WC predicts that TaNbV in Imma (-2.25% biaxial strain in the (001) plane) (remark: doubtful: the average over energy may be far from the value at the Fermi level itself, and can even change the other way) has a DOS within ~0.2 eV of EF of 0.978 states/eV per atom. PBEsol predicts that La2PtSnO6 in R-3, No. 148 has a V/N of 13.6 Å³ per atom. r2SCAN predicts that SrBaHf2O6 in P4/mmm (remark: doubtful: it includes the strain energy of another functional's geometry) has a formation energy of -3.72 eV per atom. PBEsol gives Ti4TaC5 in I4/mmm, No. 139 (in the unit cell of Zr4TaC5) a DOS within ~0.2 eV of EF of 0.248 states/eV per atom. PET-OMat-S+D3(BJ) (machine-learned potential) gives Al4TeSeS2 in P3m1 a wavenumber of the lowest-lying optical phonon at the Brillouin zone centre (negative if imaginary) of 15.07 cm^-1. PBEsol predicts that Co3PdSi4 in R3, No. 146 has a formation energy of -0.61 eV per atom. PW91 predicts that RuCuAl4 in P4/nmm, No. 129 has a V/N of 16.6 Å³ per atom. AM05 predicts that TaWSi4 in Cmmm, No. 65 (under uniaxial strain of -1.5% in the [001] direction) has a DOS within ~0.2 eV of EF of 0.239 states/eV per atom. LDA predicts that MnRuAs in P-62m, No. 189 has a total magnetic moment per atom of 1.25 Bohr magnetons per atom. Measurements on it find a saturation moment per atom of 1.3 μB (Fe2P type). MACE-MPA-0 (machine-learned potential) predicts that Sn7S2Se5 in R-3m, No. 166 has a V/N of 26.9 Å³ per atom. PBE+U gives KSi3VO9 in P-6c2 a total magnetic moment per atom of 0.00 Bohr magnetons per atom. PW91 gives In3GaPAs3 in R3m a V/N of 27.8 Å³ per atom. HSE06@PBE predicts that InGaSSe in P-6m2 has a calculated minimum direct band gap of 1.304 eV. PBE gives In4GaAl2P7 in R3m (-3% uniaxial strain along [0001]) a calculated minimum direct band gap of 0.952 eV. HSE06 predicts that CuAu-I AlGaAs2 (+3% biaxial strain parallel to (110)) has a calculated minimum direct band gap of 1.278 eV. Stillinger-Weber (force field) predicts that CdHg2S3 in P3m1, No. 156 has a V/N of 25.0 Å³ per atom. PBEsol predicts that a sheet of SnCdS2 has a mh* (harmonic average over directions) of 0.608 m_e. GW (G₀W₀@PBEsol) predicts that MgY2Te4 in P-6m2, No. 187 has a calculated minimum direct band gap of 2.064 eV. LDA gives Mo2Co in Fm-3m, No. 225 (at a pressure of 4.5 GPa) a V/N of 14.6 Å³ per atom. PBEsol gives NbCo2Al in P4/mmm a wavenumber of the lowest-lying optical phonon at the Brillouin zone centre (negative if imaginary) of 127.2 cm^-1. r2SCAN+rVV10 predicts that W6Mo in Fmmm, No. 69 (under uniaxial strain of -0.75% in the [010] direction) has a V/N of 15.6 Å³ per atom. HSE06 gives Rb2PtF6 in P-3m1 a calculated minimum direct band gap of 4.799 eV. PET-OMAD-S (machine-learned potential) gives ZrN in P63/mmc, No. 194 (+1.5% biaxial strain parallel to (0001)) an elastic strain energy of 8.120 meV/atom and a mean biaxial stress (tension positive) of 7.364 GPa. PBE predicts that HgB2TiO6 in R-3, No. 148 (+0.75% biaxial strain parallel to (0001)) has an elastic strain energy of 1.022 meV/atom and a mean biaxial stress (tension positive) of 2.013 GPa. PBE+U predicts that ErMn3Ni4O12 in Im-3, No. 204 has a formation energy of -1.72 eV per atom. AM05 predicts that wurtzite AlSb in P63mc, No. 186 (+0.5% biaxial strain parallel to (11-20)) has a mh* (harmonic average over directions) of 0.209 m_e, an elastic strain energy of 0.513 meV/atom and a mean biaxial stress (tension positive) of 0.543 GPa. As measured, unstrained AlSb (zincblende, F-43m) has a hole mass of 0.4 m_e (300 K). PBEsol gives Al6N3PAs2 in Cm a shortest bond length from N to its first coordination sphere of 1.884 Å and a longest N–neighbour distance in the first coordination sphere of 2.031 Å. HSE06@PBE predicts that WMoSe4 in P-6m2, No. 187 (in the unit cell of WMoS4) has a calculated bandgap of 0.80 eV. Measurements on Mo0.5W0.5Se2 (monolayer, P63/mmc) find an optical gap of 1.65 eV (monolayer, 12 K, photoluminescence). PET-OMat-S (machine-learned potential) predicts that NaZrS2 in R3m, No. 160 has a formation energy of -1.51 eV per atom. PBE0@PBE predicts that AlB3N4 in P-4m2, No. 115 ((110) biaxial strain, ε∥ = +3%, ε⊥ = 0) has a calculated bandgap of 5.05 eV. optB88-vdW gives In3Ga2As5 in I-4m2, No. 119 (-1% biaxial strain parallel to (100)) an elastic strain energy of 1.712 meV/atom and a mean biaxial stress (tension positive) of -1.066 GPa. optB88-vdW predicts that AgH2N in P42/ncm, No. 138 has a calculated bandgap of 0.00 eV.